Computed values

At the LDA level, SnCSi6 (Pmm2, no. 25) shows an atomic volume of 18 Å³ per atom.

At the r2SCAN level, ZrMo2C2 (Immm, no. 71) shows an atomic volume of 13 Å³ per atom.

According to PET-OMAD-S (machine-learned potential), ScAg2Sb (P4/mmm, no. 123) has an atomic volume of 19 Å³ per atom.

According to r2SCAN, Sr2Mg2PdPtSi4 (C222, no. 21) (+0.75% biaxial strain in the (100) plane) has an atomic volume of 20 Å³ per atom.

According to vdW-DF2, CrIr3 (Pm-3m) has an atomic volume of 15 Å³ per atom.

According to optB88-vdW, Zn2TiGeO6 (R3) has an atomic volume of 10 Å³ per atom.

According to PET-OMat-S (machine-learned potential), Ga3NAs2 (I-4m2, no. 119) (+0.5% biaxial strain in the (001) plane) has an atomic volume of 19 Å³ per atom.

According to r2SCAN+rVV10, NiPdAg2O4 (P2/m, no. 10) has an atomic volume of 12 Å³ per atom.

At the MACE-MPA-0 (machine-learned potential) level, Co2ZnSi2 (P4/mbm, no. 127) shows an atomic volume of 12 Å³ per atom.

According to WC, CuS (F-43m, no. 216) has an atomic volume of 17 Å³ per atom. In experiments on CuS (P63/mmc), the volume is 16.96 Å³/atom (295 K, diffraction).

At the PET-OMat-S (machine-learned potential) level, La4CoIr3Ge4 (I-42m) shows an atomic volume of 22 Å³ per atom.

According to PBEsol, AlPbO3 (P-31m, no. 162) (-0.5% uniaxial strain along [11-20]) has an atomic volume of 15 Å³ per atom.

According to SevenNet-l3i5 (machine-learned potential), YLuSi2O7 (C2, no. 5) has an atomic volume of 13 Å³ per atom.

According to rev-vdW-DF2, AsSeBr (R3m, no. 160) has an atomic volume of 26 Å³ per atom.

According to PBEsol, HgZn3STe3 (P3m1) has an atomic volume of 27 Å³ per atom.

According to HSE06, Sc6O (P-31m, no. 162) has an atomic volume of 21 Å³ per atom.